formula & space group & system & observed & theory & remark & result \\
\hline
MoNbAs2S4 (001) surface & P2/m, #10 & - & - & r2SCAN & - & surface energy per unit area 0.05 J m⁻² \\
NbPSe & Immm, #71 & - & - & r²SCAN+rVV10 & - & magnetic moment 0.00 μB per atom \\
Tl in Cu at 425 °C and +0.7 GPa & - & - & - & PBEsol barriers and modes in the five-frequency model & positive pressure is hydrostatic tension & log₁₀ solute diffusivity (cm²/s) -14.61 \\
germanium(II) sulfide (GeS) & P6_3mc, #186 & - & GeS (Pnma): formation enthalpy -69 kJ/mol (298 K) & r²SCAN+D4 & - & formation energy from the elements -0.26 eV/atom \\
PbInBr3 & Cmcm & - & - & r²SCAN+rVV10 & - & average volume per atom 33.7 Å3/atom \\
braunite (Mn7SiO12) & - & neutral vacancy on the O sublattice & - & r²SCAN+U & - & total magnetic moment difference (cell with one vacancy minus perfect cell) 2 Bohr magnetons \\
IrOs3Zr2 & Cmcm, #63 & - & - & r2SCAN & - & magnetic moment 0.00 μB per atom \\
CdBa2B6O12 & R-3, #148 & - & band gap 4.59 eV (powder, UV-vis-NIR diffuse reflectance) & HSE06 & - & calculated VBM–CBM gap 6.34 eV \\
B2 CoHf (110) surface & Pm-3m, #221 & - & - & RPBE & - & ΔE_Cl (RPBE) -2.04 eV; DFT-RPBE OH adsorption energy -1.67 eV; ΔE_Cl* − ΔE_OH* from RPBE -0.38 eV \\
4H-SiC crystal grown at 1800 °C (anion share 0.8) with Al incorporated at 10^19.1 cm⁻³ & - & - & - & r²SCAN & in holes, at the solubility limit & common logarithm of the doping limit per cubic centimetre 19.90 \\
BiCuK6O2 & Cmmm, #65 & - & - & r²SCAN+rVV10 & - & formation energy from the elements -0.93 eV/atom \\
YKTe2 & R-3m, #166 & start: r²SCAN & - & G0W0@r²SCAN & - & G0W0-corrected r2SCAN minimum direct band gap 3.65 eV; minimum direct gap minus fundamental gap from G0W0 on top of r2SCAN 1.02 eV \\
Sn2Cu2ZrMg (001) surface & P-4m2, #115 & - & - & PET-MAD, on structures that it relaxed and DFT didn't & on the first side of (001), with the saddle 0.17 eV below the gas & E_a(H2(g) dissociative adsorption, MLIP//MLIP) 0.00 eV \\
MgZrIr2Sb2 & P-4m2 & (001) surface & - & RPBE & - & E_ads(dissociated CH4, adjacent fragments, RPBE) 0.21 eV \\
Pd4Tb8PbBa3O20 & I4, #79 & spin-restricted & - & r2SCAN & - & formation energy from the elements -2.86 eV/atom \\
SnSe, doped with 10^19.6 cm⁻³ Na, grown at 300 °C with anion share 1 & - & - & - & r²SCAN & - & base-10 logarithm of the hole concentration per cm³ 19.64; compensating charge density (log10 of the value in cm⁻³) 12.16; thermodynamic supersaturation -0.0872 eV \\
BiTlO2 (010) surface & C2/c, #15 & - & - & HSE06, with the vacuum from r²SCAN+rVV10 & - & ionisation energy calculated with HSE06 4.71 eV; electron affinity χ of the lowest-energy surface calculated with HSE06 2.95 eV \\
Ga3CuAc2Ba2 & Pmm2, #25 & - & - & r2SCAN & - & formation energy from the elements -0.40 eV/atom \\
Rb2Pt3Tl5 & R-3m & (0001) surface & - & r2SCAN & - & work function Φ 1.24 eV \\
D03 Mg3La (311) surface & - & - & - & r²SCAN+rVV10 & - & work function Φ 3.25 eV \\
KLiZnO2 & C2/m & - & - & r2SCAN & - & high-frequency dielectric constant ε_∞ (r2SCAN) 3.19 \\
Ba2TeF2 & P-3m1, #164 & - & - & r²SCAN+rVV10 & - & formation energy from the elements -3.30 eV/atom \\
Al12Mn & Im-3, #204 & - & - & r2SCAN & - & average volume per atom 15.9 Å3/atom \\
gallium oxide bromide (GaOBr) & Pca2_1, #29 & - & - & HSE06 & - & calculated VBM–CBM gap 3.30 eV \\
HoThAl4 & P6/mmm & compare: mixture & - & BEEF-vdW against the same mixture & - & BEEF-vdW energy relative to the mixture of competing phases 14 meV atom⁻¹ \\
La2GeCl2 & P-3m1, #164 & - & - & r²SCAN+rVV10 & - & formation energy from the elements -2.02 eV/atom \\
BaPTe3 & P2_1/c, #14 & - & - & PBEsol, on the structure from r²SCAN+rVV10, of the electrons alone, at long wavelengths & - & index of refraction (GGA-PBEsol) 3.151; Δn (PBEsol) 0.140 \\
fluorite-type stannic oxide (311) surface & Fm-3m, #225 & - & SnO2 (P42/mnm): ionisation energy 7.9 eV & PBE & - & ionization potential 7.71 eV \\
IrLaAs & I4_1md, #109 & - & - & r2SCAN & - & crystal density 10.14 g/cm³; energy above the lowest-energy combination of other phases 56 meV atom⁻¹; crystal binding energy relative to isolated atoms 5.81 eV/atom; electronic DOS g(E_F) 0.52 per eV per atom \\
thorium tetraboride (ThB4) & P4/mbm, #127 & (110)-oriented surface & - & PBE & - & surface energy per unit area 2.37 J m⁻² \\
dilute solid solution of zirconium in aluminum held at 520 °C and +0.5 GPa & - & - & - & PBEsol energies in the five-frequency model & positive pressure is hydrostatic tension & activation energy for solute diffusion 1.88 eV \\
Ir3ThB2 & P6/mmm, #191 & - & - & r²SCAN+rVV10 & - & formation energy from the elements -0.74 eV/atom \\